{"formula": "lanthanum iron silicide LaFeSi", "sg": "P4/nmm, #129", "case": "(1 0 0) surface, thickness t = 4.0 Å", "xc": "DFT (PBE)", "remark": "doubtful", "D(E) averaged from about 0.2 eV below to about 0.2 eV above E_F [states/eV per atom]": 1.383}
{"formula": "kalsilite AlKSiO4", "sg": "P31c, #159", "case": "Ba substitutional on K (Ba_K), Ba doping level: 16.7%", "xc": "DFT (r2SCAN)", "unit cell dimension a [Å]": 5.174, "c-axis length [Å]": 8.756, "average distance from the dopant site to its 9 nearest neighbors [Å]": 2.916, "relative change in mean atomic volume [%]": 0.662}
{"formula": "ordered SnS0.5Se0.5(11-20) surface", "sg": "R-3m, #166", "case": "thickness t = 8.3 Å", "xc": "hybrid DFT (HSE06)", "E_vac − E_CBM [eV]": 3.60}
{"formula": "beta-NaFeO2-type zinc germanium dinitride(1 0 0) surface", "case": "thickness t = 10.9 Å", "xc": "revPBE+D3(BJ)", "remark": "doubtful: it includes the strain energy of another functional's geometry", "surface energy per unit area [J/m²]": 2.15}
{"formula": "diantimony triselenide", "sg": "Pnma, #62", "case": "free-standing 2D crystal, N = 2 layers", "xc": "PBE+D3", "VBM depth below vacuum [eV]": 5.11, "measured": "Sb2Se3 (orthorhombic, Pbnm setting, Pnma): ionisation energy 5.13 eV ((100) face, XPS valence band edge and secondary electron cut-off)"}
{"formula": "intermetallic Ag3Cu3Sn2", "sg": "Pm, #6", "xc": "DFT (r2SCAN)", "heat of formation [eV/atom]": 0.08}
{"formula": "1T-titanium(IV) selenide", "case": "-3.6% biaxial strain in the (0001) plane", "xc": "r2SCAN+rVV10", "D(E) averaged from about 0.4 eV below to about 0.4 eV above E_F [states/eV per atom]": 0.289}
{"formula": "cubic perovskite caesium cadmium fluoride", "sg": "Pm-3m, #221", "case": "O substitutional on F (O_F), O doping level: 16.7%", "xc": "DFT (PBEsol)", "unit cell dimension a [Å]": 4.462, "average distance from the dopant site to its 2 nearest neighbors [Å]": 2.187, "relative change in mean atomic volume [%]": -0.336}
{"formula": "hafnium tin sulfide HfSnS4", "sg": "Imma, #74", "case": "(1 1 0) surface, thickness t = 10.4 Å", "xc": "PBE0@PBE", "computed min. direct gap [eV]": 2.708}
{"formula": "TaGeSi(0001) surface", "sg": "P3212, #153", "case": "thickness t = 11.1 Å", "xc": "DFT (r2SCAN)", "work function [eV]": 4.27}
{"formula": "LiAgO", "sg": "I4/mmm", "xc": "DFT (PBE)", "cell volume per atom [Å³ per atom]": 13.7}
{"formula": "hcp hafnium metal", "xc": "DFT (PBEsol)", "unit cell dimension a [Å]": 3.164, "c-axis length [Å]": 5.000, "calculated density [g cm⁻³]": 13.67, "avg. NN distance r_NN [Å]": 3.097, "separation of the closest pair of atoms [Å]": 3.097, "measured": "a = 3.19 Å (hexagonal), density 13.28 g/cm³ (hexagonal, 293 K)"}
{"formula": "fcc gold", "case": "neutral native Au interstitial (Au_i), cell size N_atoms = 27", "xc": "DFT (PBEsol)", "D(E) averaged from about 0.4 eV below to about 0.4 eV above E_F [states/eV per atom]": 0.296}
{"formula": "potassium fluoride(0 0 1) surface", "sg": "Fm-3m, #225", "case": "thickness t = 13.6 Å", "xc": "DFT (PBEsol)", "VBM depth below vacuum [eV]": 5.80, "measured": "KF (Fm-3m): ionisation energy 10.44 eV (photoelectric threshold)"}
{"formula": "rocksalt calcium monotelluride", "sg": "Fm-3m, #225", "case": "Br substitutional on Te (Br_Te), site fraction 1/16", "xc": "DFT (PBE)", "unit cell dimension a [Å]": 6.371, "average distance from the dopant site to its 6 nearest neighbors [Å]": 3.250, "relative change in mean atomic volume [%]": -1.029}
{"formula": "Al5PAs3Sb", "sg": "R3m", "case": "neutral Sb-on-Al antisite (site 5 of 5), 70-atom cell", "xc": "DFT (PBEsol)", "mean outward NN displacement Δr around the defect [Å]": 0.280, "maximum host-atom displacement [Å]": 0.323}